γ-LiBO2, neutral interstitial H atom, 32-atom cell by DFT (r2SCAN) => calculated gap between the highest occupied and lowest unoccupied levels 3.007 eV
LuNi2B2C (space group I4/mmm), neutral C self-interstitial, 30-atom cell, from the pure elements by PET-MAD-S 1.6 (machine-learned potential) => formation energy E_f 2.1 eV
defect stannite ZnGa2S4 (101), 9.3 Å film by DFT (r2SCAN) => EA 4.0 eV
Sn3GeO8 (space group Immm), neutral O vacancy (site 1 of 3), 24-atom cell, from the pure elements by DFT (r2SCAN) (remark: doubtful: it includes the strain energy of another functional's geometry) => formation energy E_f 4.4 eV
HfZrO4 (space group P-4m2), neutral Hf on the Zr site, 48-atom cell by HSE06@PBE => calculated largest E_g near the Fermi energy 6.343 eV, calculated gap between the highest occupied and lowest unoccupied levels 6.343 eV
rock-salt CrN (110) (space group Fm-3m), 8.6 Å film by PET-OMat-S (machine-learned potential) (remark: not the ground state) => surface energy γ 1.5 J m⁻²
Hf2GeSiO8 (space group I-4), neutral O interstitial, 24-atom cell by HSE06@PBE => calculated largest E_g near the Fermi energy 6.548 eV, calculated gap between the highest occupied and lowest unoccupied levels 6.548 eV
TiRuO4 (100) (space group Cmmm), 9.7 Å film by SevenNet-l3i5 (machine-learned potential) => surface energy γ 1.0 J m⁻²
1T-HfS2 (space group P-3m1) by rev-vdW-DF2 => calculated E_g 0.9 eV [experimental value: band gap = 1.96 eV (indirect)]
B2 LiAg (110), 4.4 Å film by DFT (PBEsol) => work function Φ 3.5 eV
2H-AlP (11-20), 11.6 Å film by HSE06@PBE => calculated minimum direct energy gap 2.557 eV [experimental value: bulk AlP (F-43m): smallest direct gap = 3.6 eV (298 K)]
BaCl2, thin film exposing the (110) face, about 10 Å thick, with Sr for the outermost Ba by HSE06@PBE => calculated E_g 5.8 eV
Ruddlesden-Popper Ba2PbO4 (001), 20.1 Å film by HSE06@PBE => calculated E_g 2.3 eV [experimental value: bulk Ba2PbO4 (tetragonal, I4/mmm): band gap = 1.7 eV (powder)]
3C-SiC (space group F-43m) by GW (G0W0@PBE) => calculated E_g 2.2 eV [experimental value: band gap = 2.2 eV (3C, 298 K)]
GaAlSb2 (space group Cm), (010) surface, 5.6 Å film by DFT (PBE) (remark: doubtful) => DOS within ~0.2 eV of E_F 0.373 states/eV per atom
CoNiSi4 (110) (space group I41/amd), 7.6 Å film by MACE-MPA-0 (machine-learned potential) => surface energy γ 1.4 J m⁻²
In2GaAl2As5 (space group R3m), (11-20) surface, 8.4 Å film by DFT (LDA) => valence band maximum below the vacuum level 5.2 eV
InGa2P2Sb (space group I-4m2), (100) surface, 8.2 Å film by DFT (PBEsol) => surface energy γ 0.6 J m⁻²
Cd3ZnS2Te2 (space group Cmm2), neutral Cd vacancy (site 1 of 2), 32-atom cell by DFT (r2SCAN) => mean outward NN displacement Δr around the defect -0.307 Å, max. displacement of host atoms 0.727 Å
Zr3RhCu2 (100) (space group Cmmm), 9.1 Å film by DFT (PBEsol) => mean nearest-neighbour distance 2.684 Å, extent of the slab's atomic coordinates along the surface normal 6.979 Å, minimum interatomic distance 2.624 Å
CdZnTe2 (space group P-4m2) by DFT (r2SCAN) => unit-cell parameter a 4.465 Å, c-axis length 6.389 Å
GeSi4C5 (space group P3m1), Al incorporated on the Ge sublattice, 1 in 4 by DFT (PBEsol) => unit-cell parameter a 3.102 Å, c-axis length 12.77 Å, doped-site bond distance d_avg, averaged over the 4 nearest neighbours 1.971 Å, ΔV_atom/V_atom 0.016 %
Re3N (11-20) (space group P-6m2), 7.0 Å film by rev-vdW-DF2 => DOS within ~0.2 eV of E_F 0.773 states/eV per atom
Si4C3Ge (space group Cm) by PET-OMAD-S (machine-learned potential) => mean atomic volume 13 A^3/atom
GaS (space group P-6m2), freestanding sheet, 4 layers by PBE+D3(BJ) => EA 4.0 eV
γ-MoC (11-20) (space group P-6m2), 8.8 Å film by DFT (LDA) => surface energy γ 4.0 J m⁻²
AgInPt3O8 (space group R3m), neutral O vacancy (site 4 of 4), 26-atom cell, from the pure elements by SevenNet-0 (machine-learned potential) => formation energy E_f 1.9 eV
Al2AsSb (11-20) (space group R3m), 18.7 Å film by DFT (PBEsol) => valence band maximum below the vacuum level 4.9 eV
BC8 Ge (110), 4.9 Å film, hydrogen-capped by PW91 => calculated E_g 1.3 eV
In3Al3Se4Te2, sheet by DFT (PBEsol) => direction-averaged hole mass m_h (harmonic mean) 0.259 m_e
GeSi5 (space group Cm), P incorporated on the Si sublattice (site 1 of 10), 1 in 30 by DFT (r2SCAN) => unit-cell parameter a 10.70 Å, b 3.894 Å, c-axis length 12.64 Å, doped-site bond distance d_avg, averaged over the 4 nearest neighbours 2.349 Å, ΔV_atom/V_atom -0.442 %
ilmenite LiNbO3, neutral Nb self-interstitial, 40-atom cell by DFT (LDA) => total magnetization of the cell 0.951 μB, largest atomic spin magnetic moment 0.110 μB